According to TASK, Cd<sub>7</sub>Se<sub>6</sub>Te (R3m, no. 160) has an orientationally averaged effective hole mass (harmonic average) of 0.400 m0.
According to r2SCAN, Ba2VS2Se2 (I4/mmm) has a net spin moment of 0.14 μ_B/atom.
At the WC level, NiAuTe (F-43m) (remark: without LO-TO splitting) shows a highest-frequency Γ mode without LO–TO splitting of 183 1/cm.
At the LDA level, AlNiRuTi (F-43m, no. 216) shows a formation enthalpy of -0.68 eV atom⁻¹.
At the LDA level, SSe<sub>3</sub>Si<sub>2</sub> (C2, no. 5) (remark: without LO-TO splitting) shows a highest-frequency Γ mode without LO–TO splitting of 507 1/cm.
At the PBEsol level, AgAlZn<sub>2</sub> (I-4m2, no. 119) shows a formation enthalpy of 0.00 eV atom⁻¹.
At the r2SCAN level, AuInTe<sub>4</sub> (C2/m, no. 12) shows a volume per atom of 30.2 Å^3/atom.
According to LDA (VWN), As<sub>2</sub>BaTi (P6<sub>3</sub>/mmc, no. 194) (+3.6% equibiaxial strain in (0001)) (remark: doubtful) has a N(E) within ~0.2 eV of E<sub>F</sub> of 0.374 states/eV per atom.
At the optB88-vdW level, LuSi (Cmcm) (on the lattice of HfSi) shows a N(E) within ~0.2 eV of E<sub>F</sub> of 0.568 states/eV per atom.
According to r2SCAN, Cd3Hg2Zn2S7 (R3m) has an orientation-averaged phonon thermal conductivity at 300 K of 1.399 W m-1 K-1, a phonon thermal conductivity κ<sub>ph</sub> in the plane normal to c at 300 K of 1.652 W m-1 K-1, a phonon thermal conductivity along the c-axis at 300 K of 0.892 W m-1 K-1 and a directionally averaged lattice thermal conductivity at 300 K without isotope scattering of 1.415 W m-1 K-1.
At the HISS+SOC level, MgO<sub>3</sub>Sb (R-3, no. 148) (lattice fixed to that of MgBiO<sub>3</sub>) shows a theoretical bandgap energy of 2.97 eV.
According to rVV10, CdI2-type germanium diiodide (P-3m1, no. 164) (-0.75% equibiaxial strain in (0001)) has a theoretical bandgap energy of 1.85 eV. In experiments on unstrained GeI2 (P-3m1), the band gap is 2.59 eV (optical measurement).